C6H11NO3 (P21): theory against experiment

Volume
- measured: 8.02 Å³/atom (120 K, diffraction)
- calculated, r2SCAN+rVV10: 7.67 Å³/atom